DFT results

formula, symmetry, system, expt., functional, remark, result
sodium ferrate(V), "Pmn2₁, no. 31", under biaxial strain of -0.8% in the (001) plane, -, LDA+U, -, computed band-gap energy 0.35 eV
SnSiO₄, "P2, no. 3", external pressure of 6 GPa, -, DFT (PBE), -, volume 11.4 Å³ per atom
SnReSe4, P2/m, -, -, DFT (PBE), -, density of states within about 0.2 eV of the Fermi energy 0.579 states/eV per atom; spin polarisation near the Fermi level 24.10 %; max. atomic spin moment ms 1.000 μ_B
Mo₄S₃Te₅, "Pm, no. 6", "+3% (001) biaxial strain, out-of-plane dimension fixed", -, PET-OMAD-S+D3(BJ) (machine-learned potential), -, strain energy 23.76 meV atom⁻¹; average in-plane stress (σxx + σyy)/2 (tensile > 0) 5.726 GPa
PbTiO3, Pm-3m, on the lattice of PbSnO3, -, DFT (PBEsol), doubtful, computed band-gap energy 1.71 eV
molybdenum(IV) sulfide, -, "2D form, uniaxially strained in-plane by +1.6%, normal to a shortest lattice vector", -, DFT-LDA, -, valence band maximum below the vacuum level 5.99 eV
rocksalt lanthanum monotelluride, -, -, "Debye temperature = 175 K (NaCl type, calorimetric, from specific heat at helium temperatures)", DFT-LDA, -, elastic modulus C44 7.49 GPa; Poisson's ratio from the Hill-averaged bulk and shear moduli 0.339; polycrystalline longitudinal sound velocity 3.815 km/s; polycrystalline transverse sound velocity 1.883 km/s; Debye temperature from elastic constants 197.7 K
Al3P2As, I-4m2, -, -, PBE+D4, -, formation energy -0.55 eV per atom
B₂SbN, "P4̄m2, no. 115", -, -, DFT (PBEsol), -, formation energy 0.54 eV per atom
HfSSe, -, 2D form, -, HSE06@PBE, -, valence band maximum below the vacuum level 6.29 eV
ZrSnS₂Se₂, -, 2D form, -, HSE06 hybrid DFT, -, electron affinity χ 6.15 eV
CuCo2Ge2, Pmma, -, -, DFT (PBE), -, volume 13.0 Å³ per atom
Hf₂FeCo₃, "P6₃/mmc, no. 194", -, -, DFT (PBE), -, formation energy -0.36 eV per atom
tungsten diselenide, -, 2D form, -, DFT (PBE), without LO-TO splitting, highest Γ-point phonon frequency 298 cm-1
Sr₂TiNbO₆, "I4/m, no. 87", under biaxial strain of +1.5% in the (001) plane, -, DFT (PBEsol), -, volume 12.6 Å³ per atom
Bi₈Te₉, "R3̄m, no. 166", -, "formation enthalpy = -286.9 kJ/mol (powder, 298 K, EMF of concentration cells)", DFT-LDA, -, formation energy -0.18 eV per atom
Sb2PAs, P213, -, -, r2SCAN meta-GGA, doubtful: it includes the strain energy of another functional's geometry, formation energy 0.33 eV per atom
spinel tricobalt tetraoxide, -, "+2.4% (111) biaxial strain, out-of-plane dimension fixed", -, DFT (PBEsol), -, computed band-gap energy 0.20 eV
Na₂TaNbO₆, "Pmm2, no. 25", -, -, HSE06@PBE, -, computed minimum direct band gap 4.070 eV
Fe₃Co₄Pt, "Cmmm, no. 65", uniaxial strain ε = -1.2% along [001], -, DFT (PBEsol), -, longest center-to-vertex distance in the Pt coordination polyhedron 2.663 Å; average Poisson strain 0.506 %
HfSnSi2O8, Pmmm, -, -, MACE-MPA-0 (machine-learned potential), without LO-TO splitting, highest Γ-point phonon frequency 894 cm-1
NbSiC₂, "P3m1, no. 156", under biaxial strain of -1% in the (0001) plane, -, PET-MAD-S 1.6 (machine-learned potential), -, volume 12.1 Å³ per atom
CsNaClI, "R3m, no. 160", -, -, DFT (PBE), -, minimum optical phonon frequency ω_min at the Γ point (imaginary modes negative) 43.52 cm-1; ⟨ε∞⟩ 2.804; long-wavelength refractive index n∞ averaged over polarisation directions 1.675; signed birefringence (nε − nω) 0.010
mercury indium selenide, "I4̄, no. 82", under biaxial strain of +1.5% in the (001) plane, "unstrained HgIn2Se4 (defect chalcopyrite, I-4): density = 6.3 g/cm³; unstrained HgIn2Se4 (tetragonal, I-4): a = 5.77 Å", DFT (PBE), -, unit-cell parameter a 6.109 Å; unit-cell parameter c 11.62 Å; ρ_calc 5.715 g cm⁻³; average nearest-neighbor distance 2.656 Å; shortest bond length from In to its first coordination sphere 2.644 Å; longest center-to-vertex distance in the In coordination polyhedron 2.646 Å
potassium niobium oxide, "Pm3̄m, no. 221", under biaxial strain of +2.25% in the (001) plane, unstrained KNbO3 (P4mm): volume = 12.98 Å³/atom (diffraction), DFT (PBEsol), -, volume 13.1 Å³ per atom
rutile-type rhenium dioxide, -, -, ReO2 (Pbcn): volume = 10.41 Å³/atom (diffraction), vdW-DF, -, volume 11.2 Å³ per atom
W₃MoO₁₂, "P4mm, no. 99", "+1.5% (001) biaxial strain, out-of-plane dimension fixed", -, PET-MAD-S 1.6 (machine-learned potential), -, strain energy 8.704 meV atom⁻¹; average in-plane stress (σxx + σyy)/2 (tensile > 0) 6.500 GPa
W3SnS6Se2, Pm, +3% biaxial strain in the (001) plane, -, PBE+D3(BJ), -, density of states within about 0.4 eV of the Fermi energy 0.186 states/eV per atom; strain energy 22.10 meV atom⁻¹; average in-plane stress (σxx + σyy)/2 (tensile > 0) 5.898 GPa
Cd2HgSeTe2, P3m1, +1.5% biaxial strain in the (0001) plane, -, Stillinger-Weber (force field), -, strain energy 3.680 meV atom⁻¹; average in-plane stress (σxx + σyy)/2 (tensile > 0) 1.206 GPa
SbNbTe₄, "P6̄m2, no. 187", -, -, DFT (PBE), doubtful: it includes the strain energy of another functional's geometry, formation energy -0.10 eV per atom
bismuth trisulfide, -, 2D form, -, DFT (PBEsol), -, electron affinity χ 5.36 eV
WVN2, Pmm2, -, -, r2SCAN meta-GGA, -, volume 9.4 Å³ per atom